## Nb7Rh6 (R-3m, no. 166)
SevenNet-0 (machine-learned potential) results
elastic constant C44: 24.11 GPa
isotropic Poisson ratio (VRH): 0.420
longitudinal sound velocity vl (polycrystalline): 5.010 km/s
transverse acoustic velocity vT in polycrystalline form: 1.865 km/s
Debye temperature from elastic wave velocities: 247.6 K

## BaGe6 (Cmcm, no. 63)
r2SCAN results
unit cell dimension a: 4.092 Å
cell parameter along the b axis: 12.78 Å
lattice constant c: 12.85 Å
ρ: 5.663 g/cm^3
average distance from each atom to its closest neighbor: 2.614 Å
experimental value: a = 4.769, b = 10.777, c = 12.385 Å (293 K, diffraction, on the paper's own axes)

## RbErS2 (R-3m)
PBEsol results
V/N: 26.1 Å³ per atom
experimental value: volume 26.67 Å³/atom (293 K, diffraction)

## MnMoAs2 (Pmn2_1, no. 31), magnetic moments in a 90° spiral
HSE06 results
magnetic moment: 0.00 μB/atom

## B2Al5As4Bi3 (R3m)
PBEsol results
V/N: 23.6 Å³ per atom

## WRu3CoSi5 (P4mm, no. 99), biaxially strained by -1.2% in the (001) plane
PET-OMat-S (machine-learned potential) results
V/N: 12.4 Å³ per atom

## Ru5Ni2Si4 (P3m1, no. 156)
r2SCAN results
heat of formation: -0.32 eV atom⁻¹

## 1T-zirconium(IV) selenide (P-3m1, no. 164)
LDA results
bulk modulus: 36 GPa

## Cd3Zn4SSe6 (Cm)
Stillinger-Weber (force field) results
wavenumber of the lowest-lying optical phonon at the Brillouin zone centre (negative if imaginary): 62.19 cm-1

## B2 InLa, with the lattice vectors of MgLa
PET-MAD-S 1.6 (machine-learned potential) results
elastic constant C11: 31.38 GPa
elastic constant C12: 37.33 GPa
elastic constant C44: 24.79 GPa

## ScAgAlSn (Pmmm, no. 47)
revTPSS results
remark: doubtful: it includes the strain energy of another functional's geometry
heat of formation: -0.43 eV atom⁻¹

## HfNbZr2Ti4As4 (Amm2)
MACE-MPA-0 (machine-learned potential) results
V/N: 17.1 Å³ per atom